Computed values

crystal & symmetry & system & measured & method & remark & result \\
\hline
quadruple perovskite CaCu3Mn4O12 & Im-3 & - & - & LDA & - & density of states within about 0.4 eV of the Fermi level 0.305 states/eV per atom; spin polarisation near the Fermi level 14.63 %; largest spin moment on one atom 2.179 μB \\
delta-MoN & P63mc & +1% biaxial strain in the (0001) plane & - & PBE & - & density of states within about 0.4 eV of the Fermi level 0.391 states/eV per atom \\
trigonal Cr1 Hf1 N3 Zr1 & P3m1, #156 & +1.5% uniaxial strain along [1-100], other dimensions held & - & r2SCAN & - & density of states within about 0.4 eV of the Fermi level 0.275 states/eV per atom; largest spin moment on one atom 2.333 μB \\
monoclinic Ir3 O8 Ru1 & C2/m, #12 & - & - & PBE & - & density of states within about 0.4 eV of the Fermi level 0.471 states/eV per atom \\
monoclinic Fe1 Mn1 O2 & C2/m, #12 & - & - & revPBE & doubtful & density of states within about 0.4 eV of the Fermi level 0.654 states/eV per atom \\
tetragonal Mn2Sb & P4/nmm, #129 & - & ordered moment = 3.87 μB (for Mn, the larger of two Mn sites' moments, by neutron diffraction) & PBE & - & density of states within about 0.4 eV of the Fermi level 0.858 states/eV per atom; largest spin moment on one atom 3.308 μB \\
Nb7Ni6 & R-3m & +1% biaxial strain in the (0001) plane & - & PBE & - & density of states within about 0.4 eV of the Fermi level 1.081 states/eV per atom; energy relative to the unstrained cell 3.097 meV/atom; mean in-plane stress, positive in tension 3.490 GPa \\
trigonal Mn1 Pt1 Te2 & P-3m1, #164 & - & - & PBE & - & density of states within about 0.4 eV of the Fermi level 0.648 states/eV per atom; largest spin moment on one atom 3.592 μB \\
V3O4 & Fd-3m & - & - & LDA & not the ground state & density of states within about 0.4 eV of the Fermi level 0.908 states/eV per atom; spin polarisation near the Fermi level 10.91 %; largest spin moment on one atom 1.819 μB \\
trigonal Hf2 O8 Si1 W1 & P3m1, #156 & - & - & PBEsol & - & density of states within about 0.4 eV of the Fermi level 0.373 states/eV per atom \\
tetragonal Co2 Mn1 Ni2 Pt2 Ru1 & P4/mmm, #123 & -3.6% biaxial strain in the (001) plane & - & PBE & - & density of states within about 0.4 eV of the Fermi level 1.116 states/eV per atom; spin polarisation near the Fermi level -4.33 %; largest spin moment on one atom 3.327 μB; energy relative to the unstrained cell 31.80 meV/atom; mean in-plane stress, positive in tension -11.90 GPa \\
hexagonal C6 Nb5 Ta1 & P-6, #174 & +2% biaxial strain in the (0001) plane, other dimensions held & - & PBEsol & - & density of states within about 0.4 eV of the Fermi level 0.568 states/eV per atom; energy relative to the unstrained cell 15.29 meV/atom; mean in-plane stress, positive in tension 9.941 GPa \\
monoclinic Mo3 S5 Se3 Ta1 & Pm, #6 & -0.75% uniaxial strain along [001] & - & PBE+rVV10L & - & density of states within about 0.4 eV of the Fermi level 0.232 states/eV per atom \\
monoclinic B6 N5 Sb1 & Cm, #8 & - & - & PBE+D3 & - & density of states within about 0.4 eV of the Fermi level 0.074 states/eV per atom \\
monoclinic Nb1 Se6 Te2 W3 & Pm, #6 & +1.6% uniaxial strain along [010] & - & r2SCAN & doubtful & density of states within about 0.4 eV of the Fermi level 0.250 states/eV per atom \\
monoclinic Ni1 O2 Zn1 & Cm, #8 & - & - & revPBE & not the ground state & density of states within about 0.4 eV of the Fermi level 0.591 states/eV per atom; largest spin moment on one atom 1.301 μB \\
trigonal Ge2 Si7 Sn7 & P3m1, #156 & at 2 GPa & - & r2SCAN & - & density of states within about 0.4 eV of the Fermi level 0.135 states/eV per atom \\
WMoN2 & R3 & +2.4% biaxial strain in the (11-20) plane & - & PBEsol & - & density of states within about 0.4 eV of the Fermi level 0.486 states/eV per atom; mean in-plane stress, positive in tension 17.66 GPa \\
W2SeO9 & P4/mmm & - & - & PBE & doubtful & density of states within about 0.4 eV of the Fermi level 0.315 states/eV per atom \\
trigonal Mo2 S7 Se1 Ta2 & P3m1, #156 & - & - & PBE+D3(BJ) & - & density of states within about 0.4 eV of the Fermi level 0.324 states/eV per atom \\
orthorhombic Fe1 O4 P1 & Cmcm, #63 & -1% biaxial strain in the (001) plane & - & PBE & doubtful: the average over energy may be far from the value at the Fermi level itself, and can even change the other way & density of states within about 0.4 eV of the Fermi level 0.232 states/eV per atom; spin polarisation near the Fermi level -18.04 % \\
trigonal Ag5 Cu1 Sn6 & P-3m1, #164 & -1% biaxial strain in the (0001) plane & - & LDA (VWN) & - & density of states within about 0.4 eV of the Fermi level 0.334 states/eV per atom \\
monoclinic Al1 In3 N2 P2 & Cm, #8 & - & - & PBE & - & density of states within about 0.4 eV of the Fermi level 0.114 states/eV per atom; energy relative to the Amm2 order 21.28 meV/atom \\
monoclinic Co4 Mn1 P4 W3 & Pm, #6 & - & - & PBEsol & - & density of states within about 0.4 eV of the Fermi level 0.723 states/eV per atom; spin polarisation near the Fermi level -0.38 %; largest spin moment on one atom 2.518 μB \\